copper metasilicate (CuSiO3) [Pmma, No. 51], copper-site iron (Fe_Cu), on 1 of 8 sublattice sites by r²SCAN (remark: not the ground state; doubtful: it includes the strain energy of another functional's geometry) → substitution energy E_sub -0.23 eV
anatase (titania), (110)-oriented surface, 6.7 Å thick by HSE06 → theoretical band gap 3.72 eV [lab value: bulk TiO2 (I41/amd): optical gap = 3.2 eV (the edge, not the first allowed direct transition, at room temperature, by optical absorption)]
Nb2Ru intermetallic [P-3m1, No. 164] by PBEsol → frequency of the lowest Γ-point optical mode (negative values denote imaginary frequencies) 167.8 cm⁻¹
La2Pd3CuAl4 intermetallic [P-4m2, No. 115], palladium-site nickel (Ni_Pd) (4-fold site), on 1 of 12 sublattice sites by HSE06 (remark: doubtful: it includes the strain energy of another functional's geometry) → substitution energy E_sub 1.12 eV
V8Ru intermetallic [I4/mmm, No. 139], (101)-oriented surface, 11.2 Å thick by HSE06 → work function Φ 3.81 eV
vanadium monoxide (VO) [P4/nmm, No. 129], (001)-oriented surface, 4.5 Å thick by PBEsol → surface energy γ 1.97 J/m2
thallium chloroplatinate (Tl2PtCl6) [Fm-3m, No. 225], chlorine-site tellurium (Te_Cl), on 1 of 24 sublattice sites by r²SCAN → total magnetic moment per cell 1 μB, highest spin magnetic moment among all atomic sites 0.449 μB
SC16 gallium(III) arsenide [Pa-3, No. 205], arsenic-site selenium (Se_As), on 1 of 16 sublattice sites by LDA (remark: doubtful: it includes the strain energy of another functional's geometry) → substitution energy E_sub 0.00 eV
Mg5ZnGa4 [P4/mmm], (110) surface, 7.0 Å film by HSE06 → theoretical band gap 0.00 eV
Co4Ru2Ni2Si3Ge [Pm, No. 6] by r²SCAN → crystallographic density D_x 8.537 g cm⁻³, mean distance to the closest neighbouring atom 2.347 Å, lattice parameter along the a axis 5.090 Å, b lattice parameter 3.785 Å, unit-cell edge length c 7.191 Å, ∠(a, c) of the conventional cell 90.99 degrees
Ti6PtNiSi8 (titanium platinum nickel silicide) [Pm, No. 6], neutral vacancy on the titanium sublattice (V_Ti) (site 3 of 6), supercell size: 32 atoms by PBEsol → average outward relaxation of the first-neighbor shell around the defect -0.082 Å, largest atomic shift in the host crystal 0.565 Å
MgSc5N6 [C2/m], (010) surface, 14.2 Å film by PBEsol → near-Fermi-level density of states (DOS, window half-width ≈ 0.2 eV) 0.384 states/eV per atom
Tl2ZnF4 [I4/mmm], (001) surface, 13.8 Å film by HSE06 → theoretical band gap 5.09 eV
CdHg5O6 (cadmium mercury oxide) [P-1, No. 2] by rev-vdW-DF2 → CBM effective mass 0.96 m0
BaSrCaAg3O6 [Cm] by r2SCAN-L → average volume per atom 15.2 Å^3/atom
V7SiAl4C4 [C2/m, No. 12], near configuration by SOGGA11 → near-Fermi-level density of states (DOS, window half-width ≈ 0.4 eV) 0.556 states/eV per atom